We ran r2SCAN on neutral nickel on the germanium site (Ni_Ge) (site 2 of 4) in Ni5Pt3Ge5Si3 (Cm) (32-atom host supercell) and found that its mean outward displacement of first-shell atoms from the defect site is 0.066 Å and its displacement d_max of the most displaced host atom is 0.205 Å.

When Ir3Si (I4/mcm) is calculated with vdW-DF3-opt1, the density of states within about 0.4 eV of the Fermi energy is 0.615 states/eV per atom.

We ran rVV10 on a neutral vacant tantalum site (Va_Ta) in Pt2TaSSe5 (Cm) (36-atom host supercell) and found that its density of states within about 0.4 eV of the Fermi energy is 0.263 states/eV per atom.

When a selenium dopant on a tellurium site (Se_Te) (site 3 of 3) in Sc5GeTe5 (P-1) (site fraction 1/15) is calculated with HSE06, the substitution energy E_sub is -0.71 eV.

We ran PBEsol+U on the (010) surface of SrAgCrTe3 (P21/m) (8.4 Å film) (remark: doubtful: it includes the strain energy of another functional's geometry) and found that its surface energy is 0.56 J m⁻².

When Ra3BaTe4 (Pm-3m) is calculated with r2SCAN, the atomic volume is 47.0 Å³/atom.

We ran r2SCAN on a neutral Pd vacancy (site 3 of 5) in Sc3Pd12Sn (P4/mmm) (32-atom cell) and found that its mean outward displacement of first-shell atoms from the defect site is -0.030 Å and its displacement d_max of the most displaced host atom is 0.052 Å.

We ran MACE-MPA-0 (machine-learned potential) on neutral mercury on the palladium site (Hg_Pd) (11-fold site) in HgPd5As (P4/mmm) (28-atom cell, chemical potentials of the pure elements) and found that its energy of formation is 1.05 eV.

We ran HSE06 on Sc substituting for Nb in NbCo2 (Fd-3m) (1 in 8) and found that its density of states within about 0.4 eV of the Fermi energy is 0.518 states/eV per atom and its electron spin polarization in an energy window around E_F is 18.44 %.

When the (010) facet of NiRhY3 (P21/m) (film 7.9 angstroms in thickness) is calculated with vdW-DF3-opt2 (remark: doubtful: it includes the strain energy of another functional's geometry), the surface energy is 1.33 J m⁻².

When Ga2InBa5 (I4/mcm) is calculated with r²SCAN+SOC, the density of states within about 0.4 eV of the Fermi energy is 1.022 states/eV per atom.

We ran PBEsol on a (110)-oriented film of PdIrNb2 (thickness of about 8 Å, with substitution of the outermost Nb by Ta) and found that its computed bandgap is 0.00 eV.

We ran PBEsol on Ca3PBrCl2 (P4/mmm) and found that its total (electronic + ionic) dielectric constant is 11.5.

We ran HSE03 on TaCo2Al (Fm-3m) and found that its density of states within about 0.4 eV of the Fermi energy is 0.179 states/eV per atom and its highest spin magnetic moment among all atomic sites is 1.343 μ_B. As measured, TaCo2Al (Fm-3m) has an ordered moment of 0.75 μB (for Co).

When ZnAu2Mn (Fm-3m) is calculated with r²SCAN+rVV10, the density of states within about 0.2 eV of the Fermi energy is 0.339 states/eV per atom, the Fermi velocity averaged over the Fermi surface is 10.46 10⁵ m/s, the electron spin polarization in an energy window around E_F is -23.18 % and the highest spin magnetic moment among all atomic sites is 4.224 μ_B.

When the (100) facet of VAgBaTe3 (P21/m) (film 7.8 angstroms in thickness) is calculated with r2SCAN, the CBM depth below vacuum is 4.55 eV.

We ran HSE06 on the (101) facet of CuHf4P (P4/mcc) (film 4.0 angstroms in thickness) and found that its computed bandgap is 0.00 eV.

We ran r²SCAN+D3(BJ)-ATM on a neutral vacant strontium site (Va_Sr) (20-fold site) in Pt3Sr (R-3m) (36-atom host supercell) and found that its density of states within about 0.4 eV of the Fermi energy is 0.553 states/eV per atom.

When a gallium dopant on a zinc site (Ga_Zn) in InZn4Ag (F-43m) (site fraction 1/16) is calculated with r2SCAN, the a is 7.434 Å, the average distance from the dopant site to its 6 nearest neighbors is 2.797 Å and the change in cell volume per atom is 3.715 %.

When Al3NiAuPtZr2Hf (Imm2) is calculated with HSEsol, the atomic volume is 16.9 Å³/atom.

When the (100) facet of MgRbSb (P4/nmm) (film 12.1 angstroms in thickness) is calculated with HSEsol+SOC, the ionisation energy is 3.71 eV.

We ran PBEsol+SOC on the (11-20) facet of AlCo3 (P-6m2) (film 3.8 angstroms in thickness) and found that its density of states within about 0.2 eV of the Fermi energy is 1.404 states/eV per atom, its highest spin magnetic moment among all atomic sites is 1.882 μ_B and its maximum on-site orbital magnetic moment (absolute value) is 0.100 μ_B.

When the (100) facet of Al2Ag2La (I4/mmm) (film 4.5 angstroms in thickness) is calculated with HSE06, the vacuum work function is 3.79 eV.

When CoFe5Mn2 (P3m1) is calculated with r2SCAN, the density of states within about 0.2 eV of the Fermi energy is 1.210 states/eV per atom, the modulus of rigidity (Hill average) is 180.2 GPa, the VRH Young's modulus is 454.6 GPa, the elastic stiffness c11 is 555.5 GPa, the elastic stiffness c12 is 218.8 GPa and the elastic stiffness c13 is 167.0 GPa.

We ran HSE06 on the (11-20) surface of TaCo2NiSi5 (P3m1) (5.7 Å film) and found that its computed bandgap is 0.00 eV.

When the (110) surface of TiNbCN (I41md) (6.1 Å film) is calculated with PBEsol, the vacuum work function is 3.77 eV.

We ran r2SCAN on Y3Sc3RhPb2 (P-62m) and found that its ΔE_f is -0.67 eV atom⁻¹.

When lanthanum lutetium oxide (LaLuO3) (C2/m) is calculated with PBEsol, the ⟨ε_∞⟩ is 4.751 and the direction-averaged n(0) is 2.180.

We ran MACE-MPA-0+D3(BJ) (machine-learned potential) on ordered InSe0.75S0.25 (Pm) and found that its frequency of the lowest Γ-point optical mode (negative values denote imaginary frequencies) is 45.87 cm⁻¹.

We ran PBEsol+DMFT on SnFe2Mn (R-3m) and found that its largest persistent d-electron local moment in the paramagnet is 3.015 μ_B and its largest unscreened (instantaneous) d-shell local moment is 3.284 μ_B.

We ran HSEsol on a sheet of AsSeCl (remark: doubtful) and found that its CBM depth below vacuum is 4.01 eV.

We ran HSE06 on Cl substituting for C in Hf3CSb (Cmcm) (1 in 6) and found that its substitution energy E_sub is 1.80 eV.